DFT results

[PBE+D3(BJ)] CdCl₄Mg in C2/m, no. 12: lowest optical phonon at the zone centre (negative if imaginary) = 69.43 cm⁻¹, mean electronic relative permittivity = 3.185, long-wavelength refractive index (mean over directions) = 1.785
[DFT (r2SCAN)] Hg3Zn3STe5 in P3m1, Cu substituting for Zn (site 2 of 3), 16.7% Cu: calculated gap between filled and empty levels = 0.000 eV
[DFT (PBE)] Pt2Ni3 in C2/m: formation energy = -0.07 eV per atom
[DFT (PBEsol)] body-centered cubic strontium: density of states within about 0.4 eV of the Fermi level = 1.284 states/eV per atom, shear modulus (Hill average) = 7.17 GPa, Young's modulus (Hill average) = 18.16 GPa, elastic constant C11 = 15.54 GPa, elastic constant C12 = 11.69 GPa, elastic constant C44 = 15.82 GPa [observed: Sr (Fm-3m): shear modulus = 6.03 GPa, Young's modulus = 15.7 GPa]
[PET-OMat-S+D3(BJ) (machine-learned potential)] GdLiSe₂ in R-3m, no. 166, (11-20) slab, 4.1 Å thick film: surface energy = 0.83 J/m²
[hybrid DFT (HSE06)] CsCl-type cesium iodide in Pm-3m, no. 221: calculated smallest direct gap = 5.115 eV [observed: band gap = 6.3 eV (B2 (CsCl-type))]
[DFT (PBEsol)] Al₂NiRh in P4/mmm, no. 123: density of states within about 0.2 eV of the Fermi level = 0.442 states/eV per atom, mean Fermi velocity = 4.484 10⁵ m/s
[DFT (PBE)] ε-tantalum nitride in P-62m, no. 189, (10-10) slab, 15.1 Å thick film: work function = 3.86 eV [observed: TaN (phase not stated): work function = 4.3 eV (film, approximate, gate metal)]
[DFT-LDA] HgSeTeZn in P3m1, no. 156: elastic constant C44 = 12.50 GPa, Poisson's ratio (Hill average) = 0.384, longitudinal speed of sound in a polycrystal = 3.205 km/s, transverse speed of sound in a polycrystal = 1.393 km/s, elastic Debye temperature = 154.4 K
[r2SCAN+D4] BaSi, (100) film, about 7 Å thick, with La for the outermost Ba: density of states within about 0.2 eV of the Fermi level = 1.053 states/eV per atom
[PBE+D3(BJ)] HfNbS₆Zr in Cm, no. 8, substitutional P on the S site (P_{S}) (next to 1 Nb and 2 Zr), doped with 8.33% phosphorus (remark: doubtful): density of states within about 0.4 eV of the Fermi level = 0.233 states/eV per atom
[r2SCAN+rVV10] Al₄MoTi in Amm2, no. 38, substitutional Zn on the Al site (Zn_{Al}) (site 3 of 4), 1-in-24 replacement: density of states within about 0.4 eV of the Fermi level = 0.548 states/eV per atom
[r2SCAN+SOC] Na2Au in I4/mcm, (101) surface, 10.9 Å film: work function = 2.78 eV
[PET-MAD-S 1.6 (machine-learned potential)] 4H hexagonal silver, (0001) slab, 11.7 Å thick film: surface energy = 0.91 J/m² [observed: Ag (Fm-3m): mean surface energy = 1.12 J/m² (at the melting point)]
[PBE+D3(BJ)] 1T-titanium diselenide in P-3m1, no. 164, isolated sheet, layer count 2: cleavage energy = 0.60 J/m²
[hybrid DFT (HSE06)] Cl₄MnNi, isolated sheet: largest spin moment on one atom = 4.447 μB
[DFT (r2SCAN)] CoFe in Pm-3m, no. 221, (1 1 0) slab, 7.9 Å thick film: net magnetic moment = 2.33 μB per atom
[DFT (PBE)] MoS₄W in P-6m2, no. 187: calculated widest gap near the Fermi level = 0.815 eV, calculated gap between filled and empty levels = 0.815 eV [observed: MoS4W (alloy, P63/mmc): band gap = 1.4 eV (photoluminescence at ambient conditions)]
[revPBE] AsIn₃Sb₂ in Cm, no. 8, substitutional Se on the As site (Se_{As}), 1-in-5 replacement (remark: doubtful): substitution energy = -0.46 eV
[DFT (PBE)] Ba₆BiN₂Sb in P-6m2, no. 187: hole mass (harmonic mean over directions) = 0.207 m_e, shear modulus (Hill average) = 10.43 GPa, Young's modulus (Hill average) = 27.61 GPa, highest zone-centre vibration of the computed cell = 425.3 cm⁻¹, energy of mixing from Ba3NSb and Ba3NBi in the P63/mmc structure = 0.903 meV/atom
[r2SCAN+D4] Ga₂SeTe in P3m1, no. 156, substitutional As on the Se site (As_{Se}) (site 2 of 4), doped with 25% arsenic (remark: doubtful): net spin moment of the cell = 0.143 μB, largest spin moment on one atom = 0.054 μB
[PW91] AsIn₃PSb in Imm2, no. 44, (0 1 0) slab, 8.7 Å thick film (remark: doubtful: it includes the strain energy of another functional's geometry): surface energy = 0.41 J/m²
[DFT (PBEsol)] CoNiSi2 in Pmc21, (010) surface, 17.3 Å film: mean distance to the nearest neighbour = 2.242 Å, distance between the film's outermost nuclei = 16.29 Å, shortest distance between two atoms = 2.192 Å
[r2SCAN+D4] boron subarsenide (B₆As): volume = 9.2 Å³ per atom
[DFT-LDA] AsGe₂P in Cm, no. 8 (remark: doubtful: the gap is so narrow that the bands may be inverted): hole mass (harmonic mean over directions) = 0.275 m_e
[DFT (PBEsol)] BiSb₃Se₂Te₄, isolated sheet: ionization potential = 5.07 eV
[vdW-DF-cx] InN₂Sc in Cm, no. 8: hole mass (harmonic mean over directions) = 0.695 m_e
[DFT (r2SCAN)] Ge₂Sn in P3m1, no. 156: volume = 26.8 Å³ per atom
[DFT (r2SCAN)] Nb₂S₅ in Pmmn, no. 59, (0 1 0) slab, 7.5 Å thick film (remark: doubtful: it includes the strain energy of another functional's geometry): surface energy = 0.43 J/m²
[DFT (r2SCAN)] Cd₅S₃Se₂ in Cm, no. 8, substitutional As on the Se site (As_{Se}) (site 1 of 2), 1-in-6 replacement (remark: doubtful: the moment doesn't fit the electron count, so bands are partly filled on this k-mesh): net spin moment of the cell = 0.556 μB, largest spin moment on one atom = 0.137 μB
[DFT (PBEsol)] Al₃As₄In₂P in Imm2, no. 44: hole mass (harmonic mean over directions) = 0.168 m_e, shear modulus (Hill average) = 34.59 GPa, Young's modulus (Hill average) = 88.77 GPa
[r2SCAN+rVV10] Sb₄Se₃Te₃ in C2/m, no. 12, substitutional Cl on the Se site (Cl_{Se}) (6-fold site), doped with 8.33% chlorine: lattice constant a = 20.18 Å, lattice constant b = 4.170 Å, lattice constant c = 7.269 Å, mean distance from the doped site to its 6 nearest neighbours = 3.151 Å, change in volume per atom = 1.177 %